Simulation summary

* TiSnNbSe6 (Cm): PBE+D3(BJ) ΔHf -0.74 eV atom⁻¹
* wurtzite zinc monoselenide: PBEsol+D3 lowest zone-center optical phonon frequency (negative if imaginary) 43.92 cm⁻¹
* Cd4Mg2S3Se3 (No. 156), at 6 GPa: DFT (r2SCAN) average volume per atom 24.0 Å3/atom
* Fe2Ni3Zn (No. 123): DFT-PBE DOS near EF (about ±0.4 eV) 0.680 states/eV per atom, spin polarisation near the Fermi level -31.31 %, largest on-site spin moment 2.644 μB
* ordered ScAl0.5Ga0.5O3 (No. 146), -1.2% (0001) biaxial strain: hybrid DFT (HSE06) computed direct band gap 6.827 eV
* rock salt lead monotelluride (No. 225), +0.8% (111) biaxial strain: DFT (LDA) lowest zone-center optical phonon frequency (negative if imaginary) 42.41 cm⁻¹
* MoSeTe, sheet: r2SCAN+rVV10 electron work function 4.75 eV
* CoNi3Ge2Si2 (Pmm2): DFT (r2SCAN) lattice parameter c 18.94 Å, mass per unit volume 7.537 g/cm^3, mean nearest-neighbour (NN) spacing 2.333 Å, d_min(Ni–first shell) 2.260 Å, maximum distance from Ni to its first-shell neighbors 2.712 Å
* SSeSn, sheet: DFT-PBEsol electron affinity (EA) 5.23 eV
* Al2LaO6Y (No. 155), -2% (0001) biaxial strain: DFT-PBE electron effective mass m* 1.16 m_e
* Al3B5Sb8 (No. 156): PBE+D3(BJ) average volume per atom 20.5 Å3/atom
* tungsten dioxydifluoride (No. 26), +2% (100) biaxial strain, out-of-plane dimension fixed: HSE06@PBE computed band gap Eg 4.07 eV
* NbS2Se2W, sheet, in-plane εxx = εyy = +3%: GFN1-xTB (tight binding) DOS near EF (about ±0.2 eV) 0.871 states/eV per atom, ΔE vs. the undeformed cell 16.06 meV/atom, avg. in-plane σ2D (tension > 0) 2.453 N/m
* BiSeS (C2/m): vdW-DF-C09 computed direct band gap 0.878 eV
* ordered Sn0.25Si0.75O2 (No. 5): rigid-ion Morse (force field) (remark: without LO-TO splitting) highest-frequency Γ mode without LO–TO splitting 1057 cm⁻¹
* PtAu (P-6m2): DFT (r2SCAN) DOS near EF (about ±0.2 eV) 0.461 states/eV per atom, ⟨vF⟩ 7.712 10⁵ m/s, polycrystalline shear modulus in the Voigt-Reuss-Hill approximation 49.23 GPa, Hill-averaged Young's modulus 136.8 GPa, ΔE relative to the CuPt-type structure 19.08 meV/atom, Hill-averaged Poisson ratio 0.390
* O6Pb2SnTi (No. 123): DFT-PBEsol mass per unit volume 8.785 g/cm^3, mean nearest-neighbour (NN) spacing 2.139 Å, lattice constant a 5.645 Å, lattice parameter c 4.016 Å, mean bond length between the Sn site and its 6 nearest neighbours 2.034 Å
* CoNiSi (No. 194): revPBE average volume per atom 11.0 Å3/atom
* tetragonal perovskite barium metatitanate: DFT (LDA) average volume per atom 12.3 Å3/atom; vs lab value: volume = 12.81 Å³/atom (298 K, diffraction)
* ordered Sn0.2Si0.8C (No. 160): DFT-PBE ΔHf 0.05 eV atom⁻¹
* cubic perovskite calcium titanium trioxide, at 3 GPa: DFT-PBE lowest zone-center optical phonon frequency (negative if imaginary) -134.9 cm⁻¹
* ordered Ga0.5In0.5As (No. 123): PW91 (remark: doubtful: it includes the strain energy of another functional's geometry) ΔHf 0.15 eV atom⁻¹
* BiSb3SeTe5 (Imm2), +1.5% biaxial strain in the (001) plane: LAK DOS near EF (about ±0.2 eV) 0.529 states/eV per atom
* InS2Sb (No. 187): DFT-PBE lowest zone-center optical phonon frequency (negative if imaginary) -50.61 cm⁻¹